Computed values

- PdAuCu₂Sn₄ (P2/m), m/n superlattice, m = 1, n = 1: DFT-r2SCAN (remark: doubtful: it includes the strain energy of another functional's geometry) formation energy per atom -0.1 eV per atom
- Sb₂Se₂Te, ultrathin sheet, parallel-stacked bilayer, Se on top of Se: DFT (LDA) (remark: doubtful) IP 4.7 eV
- ordered Al₀.₅Ga₀.₅N (P3m1), m/n superlattice, m = 1, n = 1: DFT-PBEsol mean clamped-ion dielectric constant 5.127, static refractive index n(0) averaged over directions 2.264, n_e − n_o 0.038; vs experimental value: Al0.5Ga0.5N (alloy, P63mc): electronic permittivity = 4.4 (film, in the basal plane, infrared ellipsometry)
- K₂CdPbPSb (Pc), m/n superlattice, m = 2, n = 2: DFT-PBE formation energy per atom -0.3 eV per atom
- TiSnSe₄ (I4̄), m/n superlattice, m = 1, n = 1: LAK direction-averaged hole mass m_h (harmonic mean) 0.618 m0
- CdBr2, sheet, two layers, turned 180°, Br over a deeper Br: HSEsol calculated minimum direct energy gap 4.206 eV
- Ba₆PNBi₂ (P3̄m1), m/n superlattice, m = 1, n = 1: DFT-PBE cell volume per atom 40 Å³ per atom
- AgCuNiSn (Pm), m/n superlattice, m = 2, n = 2: DFT-PBE calculated band gap E_g 0.0 eV
- Ta₃CN₂ (P6̄m2): PET-OMat-S (machine-learned potential) cell volume per atom 11 Å³ per atom
- WSTe, sheet, two layers, parallel, S over W: PBE+D3(BJ) (remark: doubtful) E_vac − E_CBM 3.0 eV
- InTe, ultrathin sheet, double layer, interlayer rotation 180°, Te at the In top site: HSE06@PBE E_vac − E_CBM 3.8 eV
- CsRbSe (P4/nmm), m/n superlattice, m = 1, n = 1: DFT-PBE cell volume per atom 48 Å³ per atom
- Ga₃As₂Bi (I4̄m2): DFT-PBEsol cell volume per atom 26 Å³ per atom
- Ir₂Cu₃Ni₃ (P2/c), m/n superlattice, m = 2, n = 2: r2SCAN+rVV10 magnetic moment 0.4 μB/atom
- Mg₃Sn₃S₄Se₂ (P2/m), m/n superlattice, m = 1, n = 1: DFT-PBE average DOS within approximately ±0.4 eV of the Fermi level 0.076 states/eV per atom
- α-CsSnI3 (Pm-3m): HSE06@PBE calculated band gap E_g 1.0 eV
- ordered GaSb₀.₅As₀.₅ (Pmm2), m/n superlattice, m = 3, n = 3: DFT-PBEsol calculated band gap E_g 0.0 eV; vs experimental value: GaSb0.5As0.5 (alloy, F-43m): band gap = 0.81 eV
- InS, sheet, two layers, parallel, S over S: PBE+D3(BJ) E_vac − E_CBM 4.6 eV
- ordered Cd₀.₂₅Mg₀.₇₅Se (Cm): WC cell volume per atom 27 Å³ per atom
- Hf₂Zr₂CN₃ (Cm), m/n superlattice, m = 4, n = 4: DFT-r2SCAN formation energy per atom -1.8 eV per atom
- YLuO₃ (P3m1), m/n superlattice, m = 3, n = 3: RPBE calculated band gap E_g 4.4 eV
- Sc₂Ta₂AuAg (Cm): DFT-PBE calculated band gap E_g 0.0 eV
- GeSb₂S₄, ultrathin sheet, double layer, interlayer rotation 180°, S at the Sb top site: DFT (LDA) average DOS within approximately ±0.2 eV of the Fermi level 0.129 states/eV per atom
- ordered RuCoZnSi₀.₅Ge₀.₅ (P4̄m2), m/n superlattice, m = 2, n = 2: SevenNet-l3i5 (machine-learned potential) cell volume per atom 13 Å³ per atom